AgO (I41/a), biaxial ε∥ = +3%, (100) plane
functional: DFT-PBEsol
remark: doubtful: the gap is so narrow that the bands may be crossed or inverted
calculated Eg (direct): 0.329 eV

BaTiO3 (Amm2), biaxial ε∥ = -0.75%, (010) plane
functional: GLLB-SC
calculated Eg (direct): 4.302 eV
experimental value: unstrained BaTiO3 (P4mm): smallest direct gap = 3.05 eV (298 K, optical absorption)

RbO4Cl (F-43m)
functional: GW (G0W0 from PBE)
calculated Eg (direct): 8.431 eV

BaCaTi2O6 (P4/mmm), keeping the BaCaZr2O6 lattice
functional: DFT-PBE
calculated Eg (direct): 1.680 eV

h-MgO (P63/mmc)
functional: DFT (LDA)
calculated Eg (direct): 3.260 eV
experimental value: MgO (magnesia, Fm-3m): band gap = 7.8 eV

SnPbSSe, ultrathin sheet
functional: GLLB-SC
calculated Eg (direct): 2.309 eV

Mo2Se3Te (P3m1)
functional: DFT-HSE06
calculated Eg (direct): 1.571 eV
experimental value: Mo2Se3Te (alloy, P63/mmc): optical gap = 1.42 eV (1 layer, photoluminescence peak)

AlAgSTe (Pmm2)
functional: AM05
remark: doubtful: the gap is so narrow that the bands may be crossed or inverted
calculated Eg (direct): 0.171 eV